First-principles data

PBEsol+DMFT gives MoZr2Si2 in P4/mbm a calculated band gap of 0.0 eV.
PET-OMat-S (machine-learned potential) gives TaFe6Al in P4/mmm a ΔEf of -0.1 eV atom⁻¹.
vdW-DF-cx gives Ti2Co3Ag2 in R3m (remark: doubtful: it includes the strain energy of another functional's geometry) a ΔEf of 0.2 eV atom⁻¹.
PBEsol+D3(BJ) gives rock-salt zinc monosulfide in Fm-3m a ΔEf of -0.7 eV atom⁻¹. In experiments on ZnS (sphalerite, F-43m), the formation enthalpy is -202.92 kJ/mol, or -1.0516 eV/atom (298.15 K).
r2SCAN gives Cd6S2SeTe3 in Cm (+2% biaxial strain in the (001) plane, other dimensions held) a mh* (harmonic average over directions) of 0.246 m0 and an average in-plane stress (tensile positive) of 1.957 GPa.
HSE06 predicts that Fe8P2Sb5As in Cm (remark: doubtful: it includes the strain energy of another functional's geometry) has a ΔEf of 0.3 eV atom⁻¹.
MACE-MPA-0 (machine-learned potential) gives GaMo4GeC2 in P-6m2 a wavenumber of the lowest-lying optical phonon at the Brillouin zone centre (negative if imaginary) of 59.07 1/cm.
LDA gives Cu5FeV2 in P-4m2 a magnetization M of 0.1 Bohr magnetons per atom.
PBEsol predicts that Mn3CdSe2Te2 in R3m (at 1 GPa) (remark: not the ground state) has a magnetization M of 1.8 Bohr magnetons per atom.
PBEsol predicts that Ta2Ru in C2/m (+2.4% uniaxial strain along [100], other dimensions held) has a calculated band gap of 0.0 eV.
LDA predicts that H4MnO2Cl2 in C2/m (remark: not the ground state) has a calculated band gap of 1.3 eV.
MACE-MPA-0 (machine-learned potential) predicts that AgCo in P2_1/m (remark: doubtful) has a ΔEf of 0.4 eV atom⁻¹.
PBEsol predicts that Ti3SiB in Cmcm (at 4 GPa) has a calculated band gap of 0.0 eV.
LDA predicts that rock-salt columbium carbide in Fm-3m (remark: doubtful: it includes the strain energy of another functional's geometry) has a ΔEf of -0.6 eV atom⁻¹. When it is measured, the formation enthalpy is -33.2 kcal/mol, or -0.72 eV/atom (298 K).
r2SCAN predicts that BaMoSe3 in Pm-3m has a ΔEf of -1.0 eV atom⁻¹.
HSE06 predicts that wurtzite mercury(II) telluride (remark: doubtful: it includes the strain energy of another functional's geometry) has a ΔEf of -0.3 eV atom⁻¹. In experiments on HgTe (F-43m), the formation enthalpy is -33.9 kJ/mol (298 K).
SCAN+rVV10 predicts that rock-salt germanium(II) telluride (at 4 GPa) has an average volume per atom of 24 Å^3/atom. As measured, GeTe (Fm-3m) at ambient pressure has a volume of 27.16 Å³/atom (diffraction).
LDA predicts that CClN in I4mm has an average volume per atom of 21 Å^3/atom. When CClN (Pmmn) is measured, the volume is 21.63 Å³/atom (diffraction).
GW (G₀W₀@r2SCAN) gives SbF3 in Ama2 an onset of the high-absorption region (α ≥ 10/μm) of 7.558 eV and a k (589 nm) of 0.000.
r2SCAN gives Ga3NbZr4 in I4/mmm a ΔEf of -0.5 eV atom⁻¹.
evGW@r2SCAN predicts that SnTeS4 in P2/m (+1.5% shear strain between [100] and [010]) has a calculated Eg^dir of 1.897 eV.
PBEsol gives Ga5P2As2Sb in C2 an average volume per atom of 23 Å^3/atom.
rVV10 gives C5H4F2OS2 in C2/c (+0.5% biaxial strain in the (100) plane) a calculated Eg^dir of 3.096 eV.
PBEsol predicts that AuEu in Cmcm has a Fermi velocity averaged over the Fermi surface of 1.417 10⁵ m/s, a spin polarisation in the vicinity of the Fermi level of 75.54 % and a max. atomic spin moment ms of 6.578 μB.